When Ba2B10O17 (space group No. 2) is calculated with r2SCAN, the net spin moment is 0.00 μ_B/atom.
We ran r2SCAN on Ti2Co3Pt3 (space group No. 47) and found that its formation energy per atom is -0.62 eV/atom.
When zinc-blende CdS (space group F-43m) is calculated with HSE06, the formation energy per atom is -0.77 eV/atom. As measured, it has a formation enthalpy of -148 kJ/mol, or -0.765 eV per atom (give or take 0.022, at 298 K, by oxide melt solution calorimetry).
We ran r2SCAN on the (11-1) Ba3LaO4 surface (space group No. 12) and found that its work function Φ is 2.27 eV.
We ran r2SCAN on an O(i) center in L12 ScAl3 and found that its binding energy of an extra oxygen atom to the host lattice is 3.10 eV, its relaxation volume of one O interstitial is 11.9 Å³ and its ΔM_tot of the cell on adding one O atom is 0.00 Bohr magnetons.
We ran r2SCAN on TiTaMo (space group No. 107) and found that its ρ is 10.75 g/cm³, its energy relative to competing phases is 65 meV per atom, its crystal binding energy relative to isolated atoms is 6.16 eV/atom and its total DOS at the Fermi energy is 1.36 per eV per atom.
We ran HSE06 on Pr(CN2)F (space group No. 63) (remark: 4f levels left out) and found that its calculated direct gap E_g^dir is 3.96 eV.
We ran r2SCAN on Zr16CoSi7 (space group No. 97) and found that its ρ is 6.13 g/cm³, its energy relative to competing phases is 29 meV per atom, its crystal binding energy relative to isolated atoms is 6.07 eV/atom and its total DOS at the Fermi energy is 0.63 per eV per atom.
We ran r2SCAN on Co20Ga3B6 (space group No. 225) and found that its formation energy per atom is -0.12 eV/atom.
When LaGaSn (space group No. 63) (no spin) is calculated with r²SCAN+rVV10, the ρ is 7.03 g/cm³, the crystal binding energy relative to isolated atoms is 4.12 eV/atom and the total DOS at the Fermi energy is 0.492 per eV per atom.
When the (013) surface of Ba2ZnO3 (space group Pnma) is calculated with r2SCAN, the surface energy per unit area is 0.56 J/m^2.
We ran r²SCAN+rVV10 on Sc2RhGa (space group Fm-3m) and found that its formation energy per atom is -0.82 eV/atom.
When the (010) surface of Cu8MnAl7O16 (space group C2/m) is calculated with r2SCAN, the surface energy per unit area is 1.26 J/m^2.
When the (01-18) Ti2FeCoSb2 surface (space group No. 160) is calculated with r2SCAN, the surface energy per unit area is 1.67 J/m^2.
When CaNi5Si3 (space group Pnma) is calculated with r2SCAN, the net spin moment is 0.00 μ_B/atom.
We ran r²SCAN+rVV10 on TlHgAsS3 (space group No. 64) and found that its bulk modulus K is 28 GPa.
We ran r²SCAN+rVV10 on the (11-21) Mg5Te4Se surface (space group No. 156) and found that its surface energy per unit area is 0.49 J/m^2.
We ran r2SCAN on Ca5Mg (space group No. 189) and found that its elongation of the Wulff shape is 1.06, its flatness of the crystal's equilibrium form is 1, its fraction of the Wulff shape covered by the predominant {hkl} family is 35 %, its Wulff-shape surface energy Σγ_hkl A_hkl/ΣA_hkl is 0.52 J/m^2, its nanoparticle formation energy (size 5 nm) is 0.165 eV/atom and its sphericity of the Wulff shape is 0.95.
We ran r2SCAN on Bi5In2O12 (space group No. 12) and found that its bulk modulus K is 114 GPa.
When a P(i) center in Y2Zr2N3 (space group No. 12) is calculated with r2SCAN, the binding energy of an extra phosphorus atom to the host lattice is 1.67 eV, the relaxation volume of one P interstitial is 10.6 Å³ and the ΔM_tot of the cell on adding one P atom is 0.00 Bohr magnetons.
We ran derived from HSE06, and from the study of self-trapping (r²SCAN+rVV10, with the carrier's self-interaction removed), with any spin-orbit correction on SrGa2Br6 (space group R3) and found that its calculated E_g (incl. any SOC shift) − small electron polaron level depth is 1.80 eV.
We ran RPBE on the (201) Ru2IrB2 surface (space group No. 127) and found that its hydrogen adsorption energy calculated with the RPBE functional is -0.32 eV, its sulfur adsorption energy calculated with the RPBE functional is -1.44 eV and its difference in energy of adsorption (H minus S) at the GGA-RPBE level is 1.12 eV.
When CaSiO3 (space group No. 74) is calculated with HSE06, the net spin moment is 0.00 μ_B/atom.
We ran r²SCAN+rVV10 on CrSI (space group No. 59) and found that its volume is 25.6 Å³ per atom.
We ran HSE06 on Gd4Si3S12 (space group No. 14) and found that its calculated direct gap E_g^dir is 3.32 eV.
We ran a hydrogen-like model (on r²SCAN's band mass) on a Li(i) center in K2Zn2O3 (space group No. 14) (remark: a hydrogen-like estimate) and found that its donor level below the CBM is 0.04 eV and its deepest defect transition level, from the nearer of the VBM and CBM is 0.04 eV.
We ran r2SCAN on UOs2Si2 (space group No. 139) and found that its highest magnetic moment on any atom is 2.14 Bohr magnetons, its saturation magnetisation μ_0M_s is 0.00 T, its absolute spin polarisation at the Fermi level is 0.00 % and its ferromagnetic stabilization energy relative to the lowest competing magnetic order is -5 meV per magnetic atom.
When the (001) surface of FeTe (space group Cmme) is calculated with r²SCAN+rVV10, the surface energy per unit area is 0.18 J/m^2.
When Mn7Fe (space group Im-3m) is calculated with r2SCAN, the modulus of rigidity is 59 GPa and the modulus of elasticity in tension is 147 GPa.
We ran G0W0 from r²SCAN on Ca2Sn3O8 (space group No. 12) and found that its calculated direct–fundamental quasiparticle gap difference (G₀W₀, electron–hole interaction neglected) is 0.30 eV.
When YTaGe (space group No. 129) is calculated with r²SCAN+rVV10, the bulk modulus K is 115 GPa.
When Cu18Sc17AlO36 (space group No. 164) (element: Al) is calculated with r²SCAN, harmonic, the 1D u_rms(Al) at 298 K (r2SCAN) is 0.068 Å.